BGaP₂ (R3m, #160) | LDA (remark: without LO-TO splitting) | ω_max(Γ) 737 1/cm
ordered InAl₀.₅Ga₀.₅O₃ (R3, #146), biaxially strained by -3% in the (0001) plane, cell otherwise fixed | PBE (remark: doubtful) | hole eff. mass (directional harmonic avg.) 2.415 m₀ | E_strained − E_unstrained 31.86 meV per atom
ordered PbTi₀.₅Zr₀.₅O₃ (P4/mmm, #123) | SevenNet-l3i5 (machine-learned potential) | Voigt–Reuss–Hill shear modulus 78.17 GPa | aggregate Young's modulus Y (VRH) 202.2 GPa | single-crystal elastic constant C11 268.9 GPa | single-crystal elastic constant C12 126.0 GPa | single-crystal elastic constant C13 99.24 GPa | single-crystal elastic constant C33 279.1 GPa [experiment: PbTi0.5Zr0.5O3 (alloy): shear modulus = 30 GPa (ceramic, sample possibly porous)]
C₂N₃Nb₅ (Immm, #71) | PBE | length of lattice vector a 3.140 angstrom | cell length b 4.426 angstrom | lattice parameter c 15.83 angstrom | volumetric mass density 8.008 g/cm^3 | mean nearest-neighbour distance 2.198 angstrom | d_min(N–first shell) 2.213 angstrom
CNbTa (P3m1, #156), ε_[0001] = +3%, uniaxial | PBEsol | electronic density of states near the Fermi level (within about 0.4 eV) 0.368 states/eV per atom
N₆NbTa₅ (Pmm2, #25) | LDA (remark: doubtful: it includes the strain energy of another functional's geometry) | ΔE_f -1.61 eV per atom
ordered Sc₀.₅Al₀.₅N (P4̄m2, #115) | GW (G0W0 from PBE) | calculated direct band gap 4.160 eV
GeHfS₈SiSn (P2, #3) | MACE-MPA-0 (machine-learned potential) (remark: without LO-TO splitting) | ω_max(Γ) 455 1/cm
BiNbO₆Sr₂ (Pmm2, #25) | PBEsol | average electron effective mass 1.77 m₀
ordered Al₀.₇₅Ga₀.₂₅H₃ (R3̄m, #166) | PBEsol | Voigt–Reuss–Hill shear modulus 30.52 GPa | aggregate Young's modulus Y (VRH) 70.03 GPa | single-crystal elastic constant C11 75.51 GPa | single-crystal elastic constant C12 12.72 GPa | single-crystal elastic constant C13 9.33 GPa
fluorite-type CoSi2 (Fm-3m), +0.5% uniaxial strain along [111] | PBE | electronic density of states near the Fermi level (within about 0.2 eV) 0.350 states/eV per atom | Fermi-surface average of v_F 7.380 10⁵ m/s | E_strained − E_unstrained 0.244 meV per atom | tension-positive uniaxial stress 1.169 GPa
ordered Si₀.₅Ge₀.₅ (P2₁/m, #11), biaxial ε_∥ = -2%, (001) plane | PBEsol | lowest optical phonon frequency at Γ (imaginary shown as negative) 75.86 1/cm
MgO₄Sn₃ (P4mm, #99) | rev-vdW-DF2 | volumetric mass density 5.148 g/cm^3 | mean nearest-neighbour distance 2.147 angstrom | length of lattice vector a 3.870 angstrom | lattice parameter c 9.574 angstrom | average Mg-site bond length (4 nearest neighbors) 1.987 angstrom
ordered Ba₀.₅Sr₀.₅Hf₀.₅Ti₀.₅O₃ (Cm, #8), ε_[001] = +2%, uniaxial | r²SCAN | volume 13.4 Å3/atom
InTl (Fd3̄m, #227) | PBEsol (remark: doubtful: it includes the strain energy of another functional's geometry) | ΔE_f 0.03 eV per atom
Cd₃S₂Se (C2/m, #12) | PBEsol | length of lattice vector a 16.88 angstrom | cell length b 3.879 angstrom | lattice parameter c 7.782 angstrom | volumetric mass density 6.426 g/cm^3 | mean nearest-neighbour distance 2.676 angstrom | angle between the a and c axes of the conventional cell 103.0 deg
Al₂O₆ScY (P3̄m1, #164), at 10 GPa | LDA | hole eff. mass (directional harmonic avg.) 1.081 m₀
rock salt AlAs (Fm3̄m, #225) | GFN1-xTB (tight binding) | Voigt–Reuss–Hill shear modulus 37.22 GPa | aggregate Young's modulus Y (VRH) 98.27 GPa | single-crystal elastic constant C11 208.2 GPa | single-crystal elastic constant C12 32.52 GPa | single-crystal elastic constant C44 19.12 GPa | VRH Poisson's ratio 0.320 [experiment: AlAs (F-43m): shear modulus = 42.4 GPa, Young's modulus = 116 GPa, Poisson's ratio = 0.27]
Sc2Ge2Te5 (P3m1) | rev-vdW-DF2 | volume 28.7 Å3/atom
Sc3In2N5 (Immm) | LDA | average electron effective mass 0.28 m₀
Ba₂Hf₃O₉Sr (Cmmm, #65) | PBE | volumetric mass density 7.925 g/cm^3 | mean nearest-neighbour distance 2.254 angstrom | length of lattice vector a 5.906 angstrom | cell length b 17.70 angstrom | lattice parameter c 4.175 angstrom | average Hf-site bond length (6 nearest neighbors) 2.087 angstrom
BaCaZr2O6 (I-42m), on the lattice of SrCaZr2O6 | r²SCAN | mean nearest-neighbour distance 2.183 angstrom | average Ba-site bond length (8 nearest neighbors) 2.796 angstrom
CuPt-ordered InGaSb2 (R3m), at 8 GPa | PBEsol | volume 27.8 Å3/atom
α-F₂HK | PBE | total (electronic + ionic) dielectric constant 6.5
3R-S₂W, at 1 GPa | LDA (remark: without LO-TO splitting) | ω_max(Γ) 438 1/cm [experiment: S2W (P63/mmc) at ambient pressure: highest zone-centre phonon = 438.3 cm⁻¹ (powder, 300 K, infrared reflectance)]
HfSrZn₂ (P4/mmm, #123) | PBE | length of lattice vector a 3.478 angstrom | lattice parameter c 7.452 angstrom | volumetric mass density 7.311 g/cm^3 | mean nearest-neighbour distance 2.984 angstrom | d_min(Zn–first shell) 2.867 angstrom | largest Zn–ligand distance in the first coordination shell 2.946 angstrom
AgCu₂Zn (Fm3̄m, #225) | r²SCAN | volume 13.5 Å3/atom
orthorhombic O₄PV (Cmcm, #63), -3.6% axial strain along [100] at fixed cross-section | PBE (remark: not the ground state) | mean nearest-neighbour distance 1.608 angstrom | d_min(V–first shell) 1.930 angstrom | largest V–ligand distance in the first coordination shell 2.070 angstrom
PbSiGe2 (P3m1), +1% biaxial strain in the (0001) plane | PBE | electronic density of states near the Fermi level (within about 0.2 eV) 0.185 states/eV per atom
B₆N₅P (Cm, #8), biaxial ε_∥ = +0.8%, (001) plane | rev-vdW-DF2 | volume 10.9 Å3/atom
HfPtSe2Te2, sheet, +1.5% biaxial strain in its plane | LDA | mean nearest-neighbour distance 2.588 angstrom | vertical distance between the top and bottom atoms 3.388 angstrom | d_min(Te–first shell) 2.644 angstrom | largest Te–ligand distance in the first coordination shell 2.943 angstrom
Pb2STe (Pmm2), +3% biaxial strain in the (100) plane | r²SCAN | calculated direct band gap 0.801 eV